| Crystal | Symmetry | Case | lab value | Method | Remark | Average volume per atom [Å³ per atom] |
|---|---|---|---|---|---|---|
| W₄S₅Se₃ | Pm, #6 | Pm site ordering, fraction of unlike pairs = 35% | - | PBE+D3(BJ) | - | 18 |
| Al₅GaPSb₄As | Pm, #6 | biaxially strained by +1.5% in the (100) plane | - | GGA-PBE | - | 28 |
| GaIn2As3 | Cmcm | at 2 GPa | - | GGA-PBEsol | - | 24 |
| Sn₃STe₂ | P3̄m1, #164 | under uniaxial strain of -2% in the [0001] direction | - | GGA-PBEsol | - | 28 |
| ScTaPd2Sn2 | R3m | - | - | GGA-PBE | - | 21 |
| CuTi | P6̄m2, #187 | - | CuTi (P4/mmm): volume = 14.08 Å³/atom (diffraction) | r²SCAN | - | 14 |
| NbZr₂TiN₄ | Cmmm, #65 | - | - | GGA-PBEsol | - | 11 |
| WMoO6 | Fm-3m | -1.2% biaxial strain in the (001) plane | - | GGA-PBEsol | - | 13 |
| SnAlCr₄C₂ | P6̄m2, #187 | biaxially strained by -2.4% in the (0001) plane | - | PET-OMat-S (machine-learned potential) | - | 12 |
| AlPt₃ | Pm3̄m, #221 | - | - | GGA-PBEsol | - | 14 |
| zinc-blende InSb | F-43m | - | volume = 33.85 Å³/atom (diffraction) | DFT-LDA | - | 34 |
| Co₁₀LaNd | Pmmm, #47 | biaxially strained by -1.5% in the (100) plane | - | MACE-MPA-0 (machine-learned potential) | - | 14 |
| manganese ditelluride | Pa3̄, #205 | - | - | DFT-LDA | - | 20 |
| Si₂C₃ | R3m, #160 | external pressure of 3 GPa | - | Tersoff (force field) | doubtful: it relaxed to a cell whose proportions differ from the given one's by over 8% | 10 |
| TiVO4 | Pc | - | - | GGA-PBEsol | - | 10 |
| Ni2In-type rubidium sulphide | - | - | Rb2S (Fm-3m): volume = 37.31 Å³/atom (diffraction) | GGA-PBEsol | - | 32 |
| rutile germanium oxide | - | biaxially strained by +3% in the (001) plane | unstrained GeO2 (P42/mnm): volume = 9.23 Å³/atom (diffraction) | r²SCAN | - | 10 |
| SnGe | F4̄3m, #216 | - | - | GFN1-xTB (tight binding) | - | 28 |
| GaInAsCl | P3m1, #156 | - | - | rev-vdW-DF2 | - | 27 |
| Ge3Sn | Cm | - | - | PET-OMAD-S (machine-learned potential) | - | 26 |
| VTaS₅ | I4mm, #107 | - | - | GGA-PBEsol | - | 31 |
| corundum-type rhodium sesquioxide | - | biaxially strained by +0.5% in the (101̄0) plane | - | GGA-PBEsol | - | 11 |
| TlCsBrF₂ | Imm2, #44 | - | - | r²SCAN+D3(BJ) | - | 27 |
| NiAs-type chromium antimonide | - | (101̄0)-layered antiferromagnetic order | CrSb (P63/mmc): volume = 19.88 Å³/atom (diffraction) | GGA-PBE | - | 20 |
| SnSrO₂S | P4/mmm, #123 | external pressure of 3 GPa | - | GGA-PBE | - | 18 |
| Al₂GaInP₄ | R3m, #160 | biaxially strained by -1% in the (0001) plane | - | GGA-PBEsol | - | 21 |
| Zn₃Ba₂As₂O₂ | I4/mmm, #139 | biaxially strained by +3% in the (100) plane | - | PET-MAD-S 1.6 (machine-learned potential) | - | 20 |
| Cd₄N | Pm3̄m, #221 | - | - | r²SCAN+rVV10 | - | 19 |
| BiPb₂ScO₆ | Amm2, #38 | - | - | GGA-PBE | - | 15 |
| ZnMgO₂ | Pmc2₁, #26 | - | - | rigid-ion Morse (force field) | - | 12 |
| Li2Fe3TeO8 | P63mc | +3% biaxial strain in the (0001) plane | - | GGA-PBE | - | 11 |
| TiPbCSn | P3m1, #156 | - | - | rev-vdW-DF2 | - | 21 |